Q: What does r²SCAN+rVV10 give for a Zn₂Al₄Cr₆Te₁₅(0001) slab (P31m)?
A: The surface formation energy is 0.12 J/m2.

Task: estimate the r²SCANh result for Ag8Cu7InAl16S32 (Cm).
Answer: volume per atom 20.0 Å³/atom

Q: What does r2SCAN give for BaAu4 (P63/mmc)?
A: The formation enthalpy is -0.36 eV per atom.

Task: estimate the r2SCAN result for TaNb2O7F (Pmmn) (remark: no self-trapped carrier was found).
Answer: energy gain on self-trapping of an excess electron 0.00 eV

Q: What does r2SCAN give for the (100) surface of LiAl2TaW2N6 (C2221)?
A: The surface formation energy is 2.66 J/m2.

Q: What does G0W0 with spin-orbit coupling give for Bi₃SbS₆ (P2₁/m)?
A: The calculated Eg is 1.16 eV.

Task: estimate the HSE06 result for Zn₁₀Ti₁₉O₄₈ (C2).
Answer: static dielectric constant ε0 29.8

Q: What does r²SCAN+rVV10 give for CuInTeS (I2₁2₁2₁)?
A: The shear modulus is 23 GPa and the E is 61 GPa.

Task: estimate the optB86b-vdW result for Ga₂SiO₅ (Pnnm).
Answer: formation enthalpy -2.29 eV per atom

Task: estimate the r²SCAN+rVV10 result for Rb₃Ba₄Ca₈Si₅As₂ (P4/mmm).
Answer: mean specific surface energy of the Wulff polyhedron 0.28 J/m2, proportion of the equilibrium particle surface occupied by the dominant facet type 73 %, equilibrium morphology flatness 5.38, particle elongation (Gibbs–Wulff construction) 1, Wulff shape sphericity Ψ 0.59 and nanoparticle formation energy (size 5 nm) -0.507 eV per atom

Q: What does r2SCAN give for ZrNbGa₄ (Pmmm)?
A: The volume per atom is 16.9 Å³/atom.

Task: estimate the r2SCAN result for a LaZr₃C₂N₂(0001) slab (R-3m).
Answer: surface formation energy 1.57 J/m2

Task: estimate the a hybrid's calculation of manganese's light (HSE06 ΔSCF on r²SCAN+U's structure, scaled to measurement) result for BaSrF₄ (P4/mmm).
Answer: Eem(Mn²⁺) 2.39 eV

Task: estimate the r²SCAN+rVV10 result for Ca₂AuN (Cmcm).
Answer: compression modulus 68 GPa

Task: estimate the r2SCAN result for CaPm₃₁N₃₁S (P-1).
Answer: theoretical density 7.74 g/cm3 and energy relative to the most stable decomposition products 27 meV per atom

Task: estimate the r2SCAN result for a neutral O vacancy defect in BiAl(BO₃)₂ (R-3) (O-rich limit).
Answer: ΔEf 6.06 eV